Computed values

Calculations on Si:Ga ([Ga] = 10^20.55 cm⁻³) grown at 1200 °C with VASP (PBEsol) yield a base-10 logarithm of the hole concentration per cm³ of 20.55, an acceptor transition level relative to the VBM of 0.0362 eV and a supersaturation of the dopant of 0.0969 eV.
When ZrNiH (Cmcm) is measured, the volume is 11.76 Å³/atom (diffraction). With r2SCAN+rVV10, we obtain for orthorhombic ZrNiH [Cmcm] a volume per atom of 11.3 Å³/atom.
Measurements on Ca3AsN (Pnma) find a volume of 21.59 Å³/atom (diffraction). Calculations on distorted antiperovskite Ca3AsN with r²SCAN yield a volume per atom of 21.3 Å³/atom.
With r²SCAN, we obtain for the (111) surface of Ca7Ag4Si4 [P-43m] a surface energy per unit area of 0.60 J m-2.
With r2SCAN+rVV10, we obtain for tetragonal SrAl2Te4 [I422] a volume per atom of 33.0 Å³/atom.
Calculations on TiN/HfO2/SiO2 (t_HfO2 = 1.9 nm, t_SiO2 = 0.7 nm, 2 Zr at cap plane, 3 N at O plane, 4 Mo at contact plane) with GGA-PBEsol yield an ideal work of adhesion of 7.42 J m-2.
Calculations on the monoclinic Pt5Si2(20-1) surface [C2/c] with r²SCAN yield a surface energy per unit area of 1.57 J m-2.
With r2SCAN+rVV10, we obtain for the cubic CsBaPt4(110) surface [F-43m] a surface energy per unit area of 1.08 J m-2.
With r2SCAN+rVV10, against HSE06's band edges, we obtain for H_i in orthorhombic K2Se2S [Cmc21] a defect donor level below the conduction band edge of 1.32 eV, an acceptor level of interstitial hydrogen above the valence-band maximum of 1.03 eV and a depth ΔE of the deepest defect level from the closer of Ec and Ev of 0.77 eV.
With GGA-PBE, we obtain for the (110) surface of Zr2Ir [I4/mmm] a work function φ of 3.78 eV.
Calculations on tetragonal La2Be2SnO7 [P-421m] with r²SCAN yield a ΔHf of -2.98 eV per atom.
Calculations on the (100) surface of CoPS [P213] (no spin) with r²SCAN yield an ionization potential (IP) of 5.33 eV.
Calculations on tetragonal CaPt2Ge2 [I4/mmm] (no spin) with r2SCAN+rVV10 yield a volume per atom of 18.7 Å³/atom.
In the lab, TiPO4 (Cmcm) shows a volume of 11.09 Å³/atom (diffraction). Calculations on CrVO4-type titanium(III) phosphate [Cmcm] with r²SCAN yield a volume per atom of 11.1 Å³/atom.
With our DFT code (PBEsol), we obtain for Si: silicon with 1 B and 1 H added, and 3 Si removed, structure 1c6942 a net change in energy since the start of -1.05 eV.
Calculations on Sc2O2Se [P-3m1] with r²SCAN yield a magnetic moment per atom of 0.00 μB/atom.
Calculations on diamond (C), doped with 10^17.3 cm⁻³ B, grown at 1700 °C with VASP (PBEsol with hybrid band edges) yield a base-10 logarithm of the hole concentration per cm³ of 15.14, a solid solubility as log10(atoms/cm³) of 19.76 and a supersaturation of the dopant of -1.78 eV.
Calculations on tetragonal ErScRu2 [P4/mmm] with GGA-PBEsol yield a ΔHf of -0.40 eV per atom.
Calculations on orthorhombic MgH2F4 [Pnnm] with r2SCAN+rVV10 yield a theoretical density of 2.37 g cm⁻³, an energy relative to the most stable decomposition products of 21 meV/atom and a cohesive energy (E_coh) of 4.03 eV per atom.
With r2SCAN+rVV10, we obtain for orthorhombic Hf2Ge3Te [Cmcm] a magnetic moment per atom of 0.00 μB/atom.
Calculations on LiGaGe [P63mc] with GGA-PBE yield a ΔHf of -0.27 eV per atom.
Calculations on the orthorhombic ScSiTe(010) surface [Cmcm] with GGA-PBE yield a work function φ of 5.09 eV.
With r2SCAN+rVV10, we obtain for Li3AuRe4O8F16 [Pmm2] a ΔHf of -2.24 eV per atom.
Calculations on SnS:Tl ([Tl] = 10^18.75 cm⁻³, growth temperature 300 °C, anion share 1) with our DFT code (r2SCAN) yield a base-10 logarithm of the hole concentration per cm³ of 19.47, a solid solubility as log10(atoms/cm³) of 19.92 and a supersaturation of the dopant of -0.208 eV.
Calculations on Sn2SiO4 [C2/c] with r2SCAN+rVV10 yield a theoretical density of 4.87 g cm⁻³ and a cohesive energy (E_coh) of 5.37 eV per atom.
With r²SCAN, we obtain for the (001) surface of PdPtIn [C2/m] a surface energy per unit area of 1.28 J m-2.
Calculations on the orthorhombic LaNiSn(211) surface [Pnma] (no spin) with r²SCAN yield a surface energy per unit area of 0.97 J m-2.
Experimentally, CoAs (Pnma) has a formation enthalpy of -40.6 kJ/mol (298.15 K). Calculations on hexagonal cobalt arsenide [P63/mmc] with r²SCAN yield a ΔHf of -0.16 eV per atom.
Calculations on the tetragonal AcCuSi(110) surface [I41md] with r²SCAN yield a surface energy per unit area of 1.04 J m-2.
With VASP (PBEsol with hybrid band edges), we obtain for GaSe:Cd ([Cd] = 10^17.68 cm⁻³, growth temperature 900 °C, anion share 0.77) a base-10 logarithm of the hole concentration per cm³ of 15.95 and a supersaturation of the dopant of -0.277 eV.
Calculations on the tetragonal LaSbS(112) surface [I4/mmm] with r2SCAN+rVV10 yield a surface energy per unit area of 0.73 J m-2.
With r²SCAN, we obtain for the cubic BeZnAl6As8(110) surface [F-43m] a work function φ of 5.36 eV.